First-principles data

Within r²SCAN, orthorhombic HfTi₃N₄ in Cmmm, orthorhombic ((100) plane strained biaxially by +3%) is found to have an atomic volume of 10.5 A^3/atom.

Within rigid-ion Morse (force field), cubic MgZnAl₄O₈ in F-43m, cubic (pressure: 5 GPa) is found to have an atomic volume of 9.2 A^3/atom.

M'-yttrium tantalate ((001) plane strained biaxially by -1.5%) was studied in DFT-LDA, where its atomic volume equals 11.5 A^3/atom. Measurements on unstrained YTaO4 (P2/c) find a volume of 12.22 Å³/atom (diffraction).

monoclinic SnSi₅C₄Ge₂ in Cm, monoclinic ((010) plane strained biaxially by +1.5%) was studied in GGA-PBEsol, where its atomic volume equals 14.5 A^3/atom.

rhombohedral ScGaO₃ in R3c, rhombohedral was studied in SevenNet-0 (machine-learned potential), where its atomic volume equals 11.0 A^3/atom.

trigonal TaW₃S₇Se in P3m1, trigonal ((0001) plane strained biaxially by -1.5%) was studied in GFN1-xTB (tight binding), where its atomic volume equals 16.8 A^3/atom.

Within PET-OMat-S (machine-learned potential), orthorhombic TiTaAl₂ in Pmmm, orthorhombic is found to have an atomic volume of 16.5 A^3/atom.

monoclinic In₂Ga₃AlN₆ in Cm, monoclinic ((100) plane strained biaxially by +1.5%) was studied in GGA-PBEsol, where its atomic volume equals 12.8 A^3/atom.

Within r2SCAN+rVV10, Sr2HfNbO6 in P4/mmm is found to have an atomic volume of 13.5 A^3/atom.

LiBr2F in P4/mmm was studied in revTPSS, where its atomic volume equals 22.3 A^3/atom.

monoclinic GeSiO₄ in C2/m, monoclinic was studied in GGA-PBEsol, where its atomic volume equals 8.6 A^3/atom.

InRuF4 in P-43m was studied in MACE-MPA-0 (machine-learned potential), where its atomic volume equals 19.9 A^3/atom.